Q: What does HSE give for Mg<sub>5</sub>ZnO<sub>6</sub> (space group C2/m)?
A: The theoretical least direct gap is 5.90 eV, the density is 4.18 g/cm³ and the energy above competing phases is 19 meV/atom.

Task: estimate the HSE result for barium trimolybdate (space group P2<sub>1</sub>/c).
Answer: theoretical least direct gap 3.91 eV, theoretical band gap with spin-orbit coupling 3.88 eV, density 4.88 g/cm³ and energy above competing phases 18 meV/atom

Task: estimate the HSE result for Cu<sub>2</sub>Ga<sub>2</sub>Te<sub>3</sub>Se (space group C2).
Answer: theoretical least direct gap 1.32 eV and theoretical band gap with spin-orbit coupling 1.13 eV

Q: What does HSE give for NaAlP<sub>2</sub> (space group P2<sub>1</sub>2<sub>1</sub>2<sub>1</sub>)?
A: The theoretical least direct gap is 2.19 eV, the density is 2.05 g/cm³ and the energy above competing phases is 61 meV/atom.

Q: What does HSE give for chalcopyrite magnesium silicon phosphide?
A: The theoretical least direct gap is 2.00 eV.
Experiment gives it a band gap of 2.2 eV.

Task: estimate the r²SCAN result for Ta<sub>2</sub>Fe<sub>3</sub>Ge<sub>2</sub> (space group R3m).
Answer: theoretical least direct gap 1.14 eV

Q: What does HSE give for Na4PtOS2 (space group Pbam)?
A: The theoretical least direct gap is 2.69 eV.

Q: What does HSE give for InTeI (space group Pmn2<sub>1</sub>)?
A: The theoretical least direct gap is 2.31 eV.

Q: What does HSE give for Li<sub>2</sub>BeS<sub>2</sub> (space group Ibam)?
A: The theoretical least direct gap is 5.03 eV.

Task: estimate the HSE result for Zn<sub>2</sub>PdO<sub>4</sub> (space group P4<sub>1</sub>22).
Answer: theoretical least direct gap 3.02 eV and theoretical band gap with spin-orbit coupling 2.89 eV

Task: estimate the HSE result for chalcopyrite cadmium germanium arsenide.
Answer: theoretical least direct gap 0.44 eV and theoretical band gap with spin-orbit coupling 0.38 eV
Measurements on CdGeAs2 (I-42d) find a band gap of 0.54 eV (298 K) and a band gap of 0.53 eV.

Task: estimate the HSE result for BaAu2Te2 (space group Fmmm).
Answer: theoretical least direct gap 1.57 eV and theoretical band gap with spin-orbit coupling 1.07 eV

Q: What does HSE give for Ti<sub>3</sub>B<sub>8</sub>O<sub>6</sub>N<sub>8</sub> (space group P3)?
A: The theoretical least direct gap is 2.11 eV.

Q: What does HSE give for TiGeF<sub>6</sub> (space group P1)?
A: The theoretical least direct gap is 4.77 eV and the theoretical band gap with spin-orbit coupling is 4.76 eV.

Task: estimate the HSE result for Ba<sub>3</sub>PtZrS<sub>6</sub> (space group Cc).
Answer: theoretical least direct gap 2.62 eV

Task: estimate the HSE result for Sr<sub>2</sub>CaO<sub>3</sub> (space group Fddd).
Answer: theoretical least direct gap 4.89 eV and theoretical band gap with spin-orbit coupling 4.87 eV